{"compound": "orthorhombic ZrGaSr2S5", "space_group": "Cmc21", "method": "r²SCAN", "remark": "metallic, and in good metals electrons carry most of the heat", "bulk over shear modulus": 1.89, "longitudinal sound speed [km/s]": 4.71, "transverse sound speed [km/s]": 2.62, "mean sound speed [km/s]": 2.92, "Debye temperature [K]": 305, "minimum lattice thermal conductivity [W/(m K)]": 0.68}
{"compound": "hexagonal Ti3C2Bi", "space_group": "P63/mmc", "method": "r²SCAN", "remark": "metallic, and in good metals electrons carry most of the heat", "bulk over shear modulus": 1.86, "longitudinal sound speed [km/s]": 5.74, "transverse sound speed [km/s]": 3.21, "mean sound speed [km/s]": 3.57, "Debye temperature [K]": 442, "minimum lattice thermal conductivity [W/(m K)]": 1.2}
{"compound": "orthorhombic BeHgS2", "space_group": "Pna21", "method": "r²SCAN", "bulk over shear modulus": 2.21, "longitudinal sound speed [km/s]": 4.54, "transverse sound speed [km/s]": 2.41, "mean sound speed [km/s]": 2.70, "Debye temperature [K]": 300, "minimum lattice thermal conductivity [W/(m K)]": 0.73}
{"compound": "orthorhombic Fe4Sr2Ba2O11", "space_group": "Cmmm", "method": "r2SCAN+U", "remark": "metallic, and in good metals electrons carry most of the heat", "bulk over shear modulus": 1.66, "longitudinal sound speed [km/s]": 6.54, "transverse sound speed [km/s]": 3.78, "mean sound speed [km/s]": 4.20, "Debye temperature [K]": 535, "minimum lattice thermal conductivity [W/(m K)]": 1.4}
{"compound": "tetragonal Ga2InY2", "space_group": "P4/mbm", "method": "r²SCAN", "remark": "metallic, and in good metals electrons carry most of the heat", "bulk over shear modulus": 1.49, "longitudinal sound speed [km/s]": 4.74, "transverse sound speed [km/s]": 2.82, "mean sound speed [km/s]": 3.12, "Debye temperature [K]": 328, "minimum lattice thermal conductivity [W/(m K)]": 0.72}
{"compound": "monoclinic Zr4PTe5", "space_group": "C2/m", "method": "r2SCAN+rVV10", "remark": "metallic, and in good metals electrons carry most of the heat", "bulk over shear modulus": 1.47, "longitudinal sound speed [km/s]": 4.16, "transverse sound speed [km/s]": 2.49, "mean sound speed [km/s]": 2.75, "Debye temperature [K]": 274, "minimum lattice thermal conductivity [W/(m K)]": 0.57}
{"compound": "Ag6CoF12", "space_group": "P-1", "method": "r2SCAN+U", "remark": "metallic, and in good metals electrons carry most of the heat", "bulk over shear modulus": 4.77, "longitudinal sound speed [km/s]": 3.90, "transverse sound speed [km/s]": 1.58, "mean sound speed [km/s]": 1.79, "Debye temperature [K]": 219, "minimum lattice thermal conductivity [W/(m K)]": 0.67}
{"compound": "VAu5", "space_group": "Cmmm", "method": "r²SCAN", "remark": "metallic, and in good metals electrons carry most of the heat", "bulk over shear modulus": 4.45, "longitudinal sound speed [km/s]": 3.39, "transverse sound speed [km/s]": 1.41, "mean sound speed [km/s]": 1.59, "Debye temperature [K]": 184, "minimum lattice thermal conductivity [W/(m K)]": 0.52}
{"compound": "P-phase MoCu2S4", "method": "r2SCAN+rVV10", "bulk over shear modulus": 1.56, "longitudinal sound speed [km/s]": 3.79, "transverse sound speed [km/s]": 2.23, "mean sound speed [km/s]": 2.47, "Debye temperature [K]": 266, "minimum lattice thermal conductivity [W/(m K)]": 0.60}
{"compound": "Ba2AgGa4Al3", "space_group": "P-4m2", "method": "r²SCAN", "remark": "metallic, and in good metals electrons carry most of the heat", "bulk over shear modulus": 1.75, "longitudinal sound speed [km/s]": 4.24, "transverse sound speed [km/s]": 2.42, "mean sound speed [km/s]": 2.68, "Debye temperature [K]": 282, "minimum lattice thermal conductivity [W/(m K)]": 0.63}
{"compound": "TaRhTe4", "space_group": "Pmn21", "method": "r2SCAN+rVV10", "remark": "metallic, and in good metals electrons carry most of the heat", "bulk over shear modulus": 2.01, "longitudinal sound speed [km/s]": 2.75, "transverse sound speed [km/s]": 1.50, "mean sound speed [km/s]": 1.67, "Debye temperature [K]": 167, "minimum lattice thermal conductivity [W/(m K)]": 0.36}
{"compound": "scheelite-type WBaO4", "method": "r²SCAN", "bulk over shear modulus": 2.41, "longitudinal sound speed [km/s]": 3.94, "transverse sound speed [km/s]": 2.04, "mean sound speed [km/s]": 2.28, "Debye temperature [K]": 265, "minimum lattice thermal conductivity [W/(m K)]": 0.68}
{"compound": "hexagonal V4HfS8", "space_group": "P63/mmc", "method": "r²SCAN", "bulk over shear modulus": 1.21, "longitudinal sound speed [km/s]": 5.57, "transverse sound speed [km/s]": 3.49, "mean sound speed [km/s]": 3.85, "Debye temperature [K]": 440, "minimum lattice thermal conductivity [W/(m K)]": 1.0}
{"compound": "Ag4Zn4Ga", "space_group": "I4/mmm", "method": "r²SCAN", "remark": "metallic, and in good metals electrons carry most of the heat", "bulk over shear modulus": 4.10, "longitudinal sound speed [km/s]": 3.78, "transverse sound speed [km/s]": 1.62, "mean sound speed [km/s]": 1.83, "Debye temperature [K]": 218, "minimum lattice thermal conductivity [W/(m K)]": 0.62}
{"compound": "2H-NbS2", "space_group": "P63/mmc", "lab value": "Debye temperature = 304 K (powder, calorimetric, relaxation calorimetry)", "method": "r2SCAN+rVV10", "bulk over shear modulus": 1.55, "longitudinal sound speed [km/s]": 4.62, "transverse sound speed [km/s]": 2.72, "mean sound speed [km/s]": 3.01, "Debye temperature [K]": 333, "minimum lattice thermal conductivity [W/(m K)]": 0.77}
{"compound": "MgRu2Sn2", "space_group": "P4/mbm", "method": "r²SCAN", "remark": "metallic, and in good metals electrons carry most of the heat", "bulk over shear modulus": 2.88, "longitudinal sound speed [km/s]": 4.98, "transverse sound speed [km/s]": 2.43, "mean sound speed [km/s]": 2.72, "Debye temperature [K]": 311, "minimum lattice thermal conductivity [W/(m K)]": 0.80}
{"compound": "orthorhombic Ga4Np", "space_group": "Imma", "method": "r²SCAN", "remark": "metallic, and in good metals electrons carry most of the heat", "bulk over shear modulus": 1.57, "longitudinal sound speed [km/s]": 3.99, "transverse sound speed [km/s]": 2.34, "mean sound speed [km/s]": 2.60, "Debye temperature [K]": 290, "minimum lattice thermal conductivity [W/(m K)]": 0.68}
{"compound": "tetragonal CaSeO4", "space_group": "I41/amd", "method": "r²SCAN", "bulk over shear modulus": 2.35, "longitudinal sound speed [km/s]": 5.70, "transverse sound speed [km/s]": 2.97, "mean sound speed [km/s]": 3.32, "Debye temperature [K]": 413, "minimum lattice thermal conductivity [W/(m K)]": 1.1}
{"compound": "AgMg2GaS4", "space_group": "I-42m", "method": "r²SCAN", "bulk over shear modulus": 3.01, "longitudinal sound speed [km/s]": 5.24, "transverse sound speed [km/s]": 2.52, "mean sound speed [km/s]": 2.83, "Debye temperature [K]": 300, "minimum lattice thermal conductivity [W/(m K)]": 0.73}
{"compound": "monoclinic Bi2Sn6Ba", "space_group": "C2/m", "method": "r2SCAN+rVV10", "remark": "metallic, and in good metals electrons carry most of the heat", "bulk over shear modulus": 2.23, "longitudinal sound speed [km/s]": 2.72, "transverse sound speed [km/s]": 1.44, "mean sound speed [km/s]": 1.61, "Debye temperature [K]": 152, "minimum lattice thermal conductivity [W/(m K)]": 0.31}
{"compound": "orthorhombic PtNbGe", "space_group": "Pnma", "method": "r²SCAN", "remark": "metallic, and in good metals electrons carry most of the heat", "bulk over shear modulus": 3.57, "longitudinal sound speed [km/s]": 4.74, "transverse sound speed [km/s]": 2.14, "mean sound speed [km/s]": 2.41, "Debye temperature [K]": 285, "minimum lattice thermal conductivity [W/(m K)]": 0.79}
{"compound": "orthorhombic Cd2SiAs4", "space_group": "Pnma", "method": "r²SCAN", "bulk over shear modulus": 2.27, "longitudinal sound speed [km/s]": 3.90, "transverse sound speed [km/s]": 2.06, "mean sound speed [km/s]": 2.30, "Debye temperature [K]": 236, "minimum lattice thermal conductivity [W/(m K)]": 0.53}
{"compound": "orthorhombic AlCuSc", "space_group": "Imma", "method": "r²SCAN", "remark": "metallic, and in good metals electrons carry most of the heat", "bulk over shear modulus": 1.63, "longitudinal sound speed [km/s]": 6.45, "transverse sound speed [km/s]": 3.75, "mean sound speed [km/s]": 4.16, "Debye temperature [K]": 490, "minimum lattice thermal conductivity [W/(m K)]": 1.2}
{"compound": "tetragonal InMnAg2S4", "space_group": "I-4", "method": "r²SCAN", "remark": "metallic, and in good metals electrons carry most of the heat", "bulk over shear modulus": 5.50, "longitudinal sound speed [km/s]": 4.05, "transverse sound speed [km/s]": 1.55, "mean sound speed [km/s]": 1.76, "Debye temperature [K]": 184, "minimum lattice thermal conductivity [W/(m K)]": 0.49}
{"compound": "tetragonal Al2TeS2", "space_group": "I41md", "method": "r2SCAN+rVV10", "bulk over shear modulus": 1.38, "longitudinal sound speed [km/s]": 4.48, "transverse sound speed [km/s]": 2.72, "mean sound speed [km/s]": 3.01, "Debye temperature [K]": 305, "minimum lattice thermal conductivity [W/(m K)]": 0.64}
{"compound": "triclinic Mo3MgS4", "space_group": "P-1", "method": "r²SCAN", "bulk over shear modulus": 1.86, "longitudinal sound speed [km/s]": 5.57, "transverse sound speed [km/s]": 3.12, "mean sound speed [km/s]": 3.47, "Debye temperature [K]": 396, "minimum lattice thermal conductivity [W/(m K)]": 0.97}
{"compound": "tetragonal InZn4Pt3Ca2", "space_group": "P-4m2", "method": "r²SCAN", "remark": "metallic, and in good metals electrons carry most of the heat", "bulk over shear modulus": 3.65, "longitudinal sound speed [km/s]": 3.76, "transverse sound speed [km/s]": 1.68, "mean sound speed [km/s]": 1.90, "Debye temperature [K]": 212, "minimum lattice thermal conductivity [W/(m K)]": 0.56}
{"compound": "MgTi2", "space_group": "Cmcm", "method": "r²SCAN", "remark": "metallic, and in good metals electrons carry most of the heat", "bulk over shear modulus": 1.81, "longitudinal sound speed [km/s]": 6.17, "transverse sound speed [km/s]": 3.48, "mean sound speed [km/s]": 3.87, "Debye temperature [K]": 433, "minimum lattice thermal conductivity [W/(m K)]": 1.0}
{"compound": "orthorhombic Bi2ZnBa2", "space_group": "Ibam", "method": "r2SCAN+rVV10", "bulk over shear modulus": 1.85, "longitudinal sound speed [km/s]": 2.90, "transverse sound speed [km/s]": 1.62, "mean sound speed [km/s]": 1.80, "Debye temperature [K]": 161, "minimum lattice thermal conductivity [W/(m K)]": 0.31}
{"compound": "monoclinic Cu2SiSe3", "space_group": "Cc", "method": "r²SCAN", "bulk over shear modulus": 2.27, "longitudinal sound speed [km/s]": 4.66, "transverse sound speed [km/s]": 2.46, "mean sound speed [km/s]": 2.75, "Debye temperature [K]": 298, "minimum lattice thermal conductivity [W/(m K)]": 0.71}
{"compound": "C10H16Ag2I4N4", "space_group": "P-1", "method": "r2SCAN+rVV10", "bulk over shear modulus": 2.50, "longitudinal sound speed [km/s]": 2.56, "transverse sound speed [km/s]": 1.31, "mean sound speed [km/s]": 1.46, "Debye temperature [K]": 184, "minimum lattice thermal conductivity [W/(m K)]": 0.52}
{"compound": "hexagonal SnNiCe", "space_group": "P63/mmc", "method": "r²SCAN", "remark": "metallic, and in good metals electrons carry most of the heat", "bulk over shear modulus": 2.54, "longitudinal sound speed [km/s]": 3.78, "transverse sound speed [km/s]": 1.92, "mean sound speed [km/s]": 2.15, "Debye temperature [K]": 227, "minimum lattice thermal conductivity [W/(m K)]": 0.53}